Computed values

## LiScNiSi in F-43m, +2.4% biaxial strain in the (001) plane
Hartree-Fock results
theoretical minimum vertical band gap: 3.878 eV

## LuOF in Pnma
LDA results
theoretical minimum vertical band gap: 5.056 eV

## trigonal AlBN₂ in P3m1
HSEsol results
theoretical minimum vertical band gap: 6.445 eV

## LiHS in Ama2, on the lattice of LiHSe
LDA results
theoretical minimum vertical band gap: 3.124 eV

## rhombohedral potassium lithium phosphide K₂LiP in R3m
HSE06 results
remark: doubtful: it relaxed to a cell whose proportions differ from the given one's by over 8%
theoretical minimum vertical band gap: 0.644 eV
hole conductivity effective mass (directional harmonic mean): 0.486 mₑ

## tetragonal vanadium nitride in I4₁md
SCAN0 results
remark: doubtful
theoretical minimum vertical band gap: 1.396 eV

## monoclinic ordered CuGaS₁.₅Se₀.₅ in Cm
HSE06 results
theoretical minimum vertical band gap: 1.304 eV
measured: CuGaS1.5Se0.5 (alloy, I-42d): optical gap 2.14 eV (temperature not clearly stated, probably 77 K, absorption)

## tetragonal silver gold gallium selenide AgAuGa₂Se₄ in I-4
HSE06 results
theoretical minimum vertical band gap: 0.787 eV
hole conductivity effective mass (directional harmonic mean): 0.207 mₑ

## tetragonal Sn₂CGe in I-42d
r²SCAN results
remark: doubtful: the gap is so narrow that the bands may be crossed or inverted
theoretical minimum vertical band gap: 0.064 eV

## GaRhF6 in R-3, on the lattice of InRhF6
N12 results
theoretical minimum vertical band gap: 1.269 eV

## Al4PAs2Sb in P-42m, on the lattice of Ga4PAs2Sb
vdW-DF3-opt2 results
theoretical minimum vertical band gap: 0.635 eV

## Bi3S3O2 in I4/mmm, +0.8% biaxial strain in the (001) plane
HSE06+D3(BJ) results
theoretical minimum vertical band gap: 0.751 eV
elastic strain energy: 1.715 meV atom⁻¹
average in-plane stress (σ_xx + σ_yy)/2 (tensile > 0): 1.725 GPa

## monoclinic ScSbSe₃ in P2₁/m, uniaxially strained by +2% along [100]
HSE06+D3(BJ) results
theoretical minimum vertical band gap: 1.270 eV
elastic strain energy: 2.265 meV atom⁻¹
longitudinal stress in uniaxial tension (+) or compression (−): 1.451 GPa

## trigonal ordered Mg₀.₅Zn₀.₅O in P3m1, +2% (0001) biaxial strain
PBEsol results
theoretical minimum vertical band gap: 1.590 eV
measured: Mg0.5Zn0.5O (alloy, P63mc): band gap 4.5 eV (film)

## Ge3Si in Pmma
vdW-DF3-opt2 results
remark: doubtful: the gap is so narrow that the bands may be crossed or inverted
theoretical minimum vertical band gap: 0.392 eV

## cubic barium hexafluorostannate in Fm-3m, (001) biaxial strain, ε_∥ = +1.6%, ε_⊥ = 0
PBEsol results
theoretical minimum vertical band gap: 5.684 eV